Simulation summary

rhombohedral CuTa in R-3m, rhombohedral | r2SCAN meta-GGA (remark: doubtful: it includes the strain energy of another functional's geometry) | enthalpy of formation 0.31 eV/atom
tetragonal TcReO₆ in P4/mmm, tetragonal | DFT-LDA (remark: doubtful: it includes the strain energy of another functional's geometry) | enthalpy of formation -1.88 eV/atom
cubic germanium dioxide in Fm-3m, cubic | PBE+D3(BJ) (remark: doubtful: it includes the strain energy of another functional's geometry) | enthalpy of formation -1.00 eV/atom; vs experiment: GeO2 (phase not stated): formation enthalpy -580 kJ/mol (298 K)
hexagonal Al₃Ni₂Tm in P6/mmm, hexagonal | DFT (PBE) | enthalpy of formation -0.66 eV/atom
rhombohedral VGaCs₄Cl₁₂ in R-3m, rhombohedral | DFT (PBEsol) | enthalpy of formation -1.56 eV/atom
ZrSi3C4 in P3m1 | MACE-MPA-0 (machine-learned potential) | enthalpy of formation -0.05 eV/atom
trigonal ordered GaSe₀.₂₅S₀.₇₅ in P3m1, trigonal | PET-OMat-S+D3(BJ) (machine-learned potential) | enthalpy of formation -0.67 eV/atom
tetragonal TiSnPb₂O₆ in I4mm, tetragonal | DFT (PBEsol) | enthalpy of formation -1.93 eV/atom
Tm2Mn2O7 in Fd-3m | PBE+U | enthalpy of formation -2.93 eV/atom
tetragonal potassium niobate in P4mm, tetragonal | DFT (PBEsol) | enthalpy of formation -2.64 eV/atom; vs experiment: KNbO3 (orthorhombic perovskite, Amm2): formation enthalpy -1336 kJ/mol (powder, 298 K, oxide melt solution calorimetry with thermochemical cycle)
ordered HfSe₁.₅S₀.₅, 2D sheet | DFT (PBEsol) | enthalpy of formation -1.38 eV/atom
4H-zinc sulfide, initially P63mc, polymorph 2 | r2SCAN meta-GGA | enthalpy of formation -0.98 eV/atom; vs experiment: ZnS (F-43m): formation enthalpy -206 kJ/mol (298 K, thermochemical tables)
tetragonal SnInAu₆ in P4/mmm, tetragonal | DFT (PBE) | enthalpy of formation -0.06 eV/atom
orthorhombic TiTa₃C₄ in Cmmm, orthorhombic | MS2 | enthalpy of formation -0.70 eV/atom
orthorhombic AlAuOSe in Pmm2, orthorhombic | r2SCAN+D4 (remark: doubtful: it includes the strain energy of another functional's geometry) | enthalpy of formation -0.91 eV/atom
quartz-type gallium phosphate | DFT-LDA | enthalpy of formation -2.46 eV/atom; vs experiment: formation enthalpy -1413 kJ/mol (trigonal)
B2 PdLi | SevenNet-l3i5 (machine-learned potential) | enthalpy of formation -0.43 eV/atom
hexagonal HfTa₂N₃ in P-6m2, hexagonal | LAK | enthalpy of formation -1.05 eV/atom
hexagonal Co₃Ti₃SiGe₂ in P-62m, hexagonal | DFT (PBE) | enthalpy of formation -0.67 eV/atom
rhombohedral barium carbide in R-3m, rhombohedral | WC | enthalpy of formation 0.15 eV/atom; vs experiment: BaC2 (I4/mmm): formation enthalpy -17.7 kcal/mol (298 K)
orthorhombic Cr₄LuSi₂ in Pnnm, orthorhombic | DFT (PBE) | enthalpy of formation -0.34 eV/atom
GaAlO3 in Cm | MACE-MPA-0 (machine-learned potential) | enthalpy of formation -2.57 eV/atom
orthorhombic ordered NbAs₀.₅P₀.₅ in Imm2, orthorhombic | PET-OMAD-S (machine-learned potential) | enthalpy of formation -0.92 eV/atom
orthorhombic TiSnSr₂O₆ in Pmm2, orthorhombic | DFT-LDA (remark: doubtful: it includes the strain energy of another functional's geometry) | enthalpy of formation -3.07 eV/atom